DFT results

MoGe2 (Pnma); r2SCAN+rVV10; volume 15.6 Å³/atom; vs lab value: volume 15.65 Å³/atom (diffraction)
BaBeO<sub>4</sub>Si (#173); PBE; formation energy -2.93 eV/atom
ordered K<sub>0.5</sub>Na<sub>0.5</sub>CuO<sub>2</sub> (#10); r2SCAN+rVV10; net magnetic moment 0.00 μB/atom
F<sub>4</sub>Na<sub>2</sub>Ni (#139); r2SCAN+rVV10; largest atomic moment 1.67 μB; magnetisation 0.00 T; lead of parallel spins over the best other order -96.9 meV per magnetic atom
LiV2F6 (P42/mnm); PBE; density 3.55 g/cm³; energy above competing phases -14 meV/atom; cohesive energy 4.95 eV/atom; states at Fermi level 0.49 per eV per atom
La4CuCd3 (P4/mmm); r2SCAN; density 6.93 g/cm³; energy above competing phases 19 meV/atom; cohesive energy 3.16 eV/atom; states at Fermi level 0.91 per eV per atom
LaLiO<sub>6</sub>Tc<sub>2</sub> (#26); r2SCAN; largest atomic moment 1.42 μB; magnetisation 0.00 T; lead of parallel spins over the best other order -234.8 meV per magnetic atom
molybdenum oxydichloride (#12); r2SCAN+rVV10; density 4.01 g/cm³; energy above competing phases -18 meV/atom; cohesive energy 4.44 eV/atom; states at Fermi level 0.28 per eV per atom; vs lab value: density 3.9 g/cm³ (monoclinic)